DFT results

Formula  Space group  System  Method  Remark  Atomic volume [Å3/atom]  experiment
Pd2RuCoGe2  P-6m2  -  SevenNet-l3i5 (machine-learned potential)  -  14.0  -
Sn₂GeSi  P4̄m2  (001) in-plane biaxial strain of -1.5%  PET-OMat-S (machine-learned potential)  -  28.5  -
gallium aluminum phosphide (GaAlP₂)  P4̄m2  -  PET-MAD-S 1.6 (machine-learned potential)  -  20.4  -
Ta3NbO10  Pm  +1% uniaxial strain along [001]  PET-OMat-S (machine-learned potential)  -  14.3  -
scandium nickel oxide (ScNiO₃)  R3  -  PET-OMat-S (machine-learned potential)  -  10.9  -
barium calcium tin oxide (BaCaSn₂O₆)  Pmm2  -  rigid-ion Morse (force field)  -  13.5  -
zirconium carbide (ZrC)  P6₃mc  -  DFT (PBE)  -  15.3  ZrC (Fm-3m): volume = 12.98 Å³/atom (298 K, diffraction)
HfSnSiGeO₈  I4̄m2  -  MACE-MPA-0 (machine-learned potential)  -  11.4  -
Hf₂SnSiO₈  P1̄  (010) in-plane biaxial strain of +0.5%  DFT (PBEsol)  -  11.1  -
strontium aluminum zirconium oxide (SrAl₂ZrO₆)  P4/mmm  at 4 GPa  rigid-ion Morse (force field)  -  10.0  -
CoPt3GeSi3  Pm  -  PET-OMat-S (machine-learned potential)  -  14.8  -
CdZnS2  P-4m2  -  DFT (PBE)  -  23.0  -
Na-Mg-Au compound Na₄MgAu  I422  (110) in-plane biaxial strain of +3%  DFT (PBEsol)  -  28.7  -
Pd-Fe compound PdFe  Pm3̄m  -  BLYP  not the ground state  15.0  -
HfSn3O8  P-42m  at 4 GPa  DFT (PBEsol)  -  11.0  -
niobium vanadium boride (Nb₃VB₄)  Pm  -  DFT (PBE)  -  10.9  -